Simulation summary

With r2SCAN+D4, we obtain for monoclinic Bi2AlTe2BrCl4 (No. 15) a calculated band gap of 1.23 eV. With DFT (r2SCAN), we obtain for tetragonal BaZn2Bi2 (No. 139) (non-spin-polarized) an energy of formation of -0.45 eV/atom. With r2SCAN+U, we obtain for Ac2NiMnO6 (C2/m) a net moment of 0.50 μB/atom. Calculations on alpha-B2O3 (No. 152) with hybrid DFT (HSE06) yield a net moment of 0.00 μB/atom. With DFT (PBE), we obtain for monoclinic Cs4KMnS4 (No. 15) an energy of formation of -1.00 eV/atom. With DFT (r2SCAN), we obtain for orthorhombic Na2AuF5 (No. 71) an energy of formation of -2.09 eV/atom. Calculations on tetragonal NdRu2Si2 (No. 139) with DFT (r2SCAN) (remark: 4f moments left out) yield a net moment of 0.00 μB/atom. Measurements on NdRu2Si2 (phase not stated) find a saturation moment per atom of 0.56 μB (along c, 4.2 K, magnetization curves). Calculations on dolomite CaMg(CO3)2 with DFT (r2SCAN) yield a bulk modulus of 99 GPa. In experiments on it, the bulk modulus is 94.1 GPa (dolomite, single crystal, high-pressure single-crystal X-ray diffraction).